Calculated properties

monoclinic ordered Rb0.5Li0.5F (space group C2/c) by r2SCAN meta-GGA -> atomic volume 15.6 Å3/atom; vs expt.: volume = 15.92 Å³/atom (diffraction)
orthorhombic RhIrO4 (space group Cmmm) by r2SCAN meta-GGA (remark: the magnetic order is undecided) -> maximum local magnetic moment 0.16 Bohr magnetons, magnetization 0.08 T, magnitude of the spin polarisation P at the Fermi energy 27 %